Q: What does optPBE-vdW give for Cd2 O6 Sr1 Te1 (No. 148)?
A: The lowest zone-center optical phonon frequency (negative if imaginary) is 68.72 cm-1.

Q: What does PBEsol give for Ge2 La2 Se1 (No. 166) (strained +0.75% in shear between [0001] and [11-20])?
A: The lowest zone-center optical phonon frequency (negative if imaginary) is 93.59 cm-1.

Task: estimate the PBEsol result for Sc3Pd2Cu (P4/mmm) (remark: doubtful: the average over energy may be far from the value at the Fermi level itself, and can even change the other way).
Answer: near-Fermi-level density of states (DOS, window half-width ≈ 0.2 eV) 0.750 states/eV per atom

Task: estimate the PET-MAD-S 1.6 (machine-learned potential) result for Cu1 Ti1 W1 (No. 129) ((110) in-plane biaxial strain of +3.6%, no out-of-plane cell relaxation).
Answer: E_strained − E_unstrained 43.36 meV/atom and average in-plane stress (σxx + σyy)/2 (tensile > 0) 12.28 GPa

Q: What does r2SCAN give for Fe4 Pt5 (No. 139)?
A: The a is 8.023 Å, the cell length c is 3.974 Å, the density is 15.56 g/cc and the nearest-neighbor distance averaged over all atoms is 2.648 Å.

Task: estimate the MACE-MPA-0 (machine-learned potential) result for TiIrCuAl (F-43m).
Answer: lowest zone-center optical phonon frequency (negative if imaginary) 100.4 cm-1

Q: What does PBEsol+SOC give for Ga1 S1 Sc1 Se2 Te1 Zn1 (No. 1)?
A: The electron effective mass is 0.79 m₀.

Q: What does MACE-MPA-0 (machine-learned potential) give for K2ScRuO6 (Amm2) (remark: without LO-TO splitting)?
A: The highest Γ-point phonon frequency is 769 cm-1.

Q: What does PBEsol give for Cu5Si (Cmmm)?
A: The near-Fermi-level density of states (DOS, window half-width ≈ 0.2 eV) is 0.308 states/eV per atom, the isotropic shear modulus μ (Hill approximation) is 58.70 GPa, the Young's modulus (Voigt–Reuss–Hill average) is 157.9 GPa, the Poisson's ratio νH in the Hill approximation is 0.345, the isotropic aggregate VP is 5.442 km/s and the polycrystalline transverse sound velocity is 2.649 km/s.

Task: estimate the r2SCAN+SOC result for Ca1 Cu1 Pd1 Zn1 (No. 160).
Answer: volume 19.5 Å³ per atom

Q: What does PBEsol give for TiFeO3 (Amm2) (remark: without LO-TO splitting)?
A: The highest Γ-point phonon frequency is 643 cm-1.
Experiment gives TiFeO3 (ilmenite, R-3) a highest zone-centre phonon of 681.7 cm⁻¹ (300 K, Raman spectroscopy).

Task: estimate the PBEsol+DMFT result for Mn2 Y1 Zn1 (No. 160).
Answer: largest long-lived d-shell local moment in the paramagnetic state 0.505 μB, maximum equal-time d-shell moment 2.119 μB and quasiparticle mass enhancement factor m*/mb 1.438

Task: estimate the HSE06 result for Ge2 Si1 Sn1 (No. 6).
Answer: volume 25.0 Å³ per atom

Q: What does r2SCAN+rVV10 give for Sn1 Te1 (No. 166) (under biaxial strain of +0.75% in the (0001) plane)?
A: The E_strained − E_unstrained is 0.901 meV/atom and the average in-plane stress (σxx + σyy)/2 (tensile > 0) is 0.573 GPa.

Task: estimate the HSE12 result for ZrMoC (P31m) (on the lattice of TiMoC).
Answer: near-Fermi-level density of states (DOS, window half-width ≈ 0.2 eV) 0.330 states/eV per atom

Q: What does HSE06 give for N1 Ti2 (No. 164) (remark: without LO-TO splitting)?
A: The highest Γ-point phonon frequency is 587 cm-1.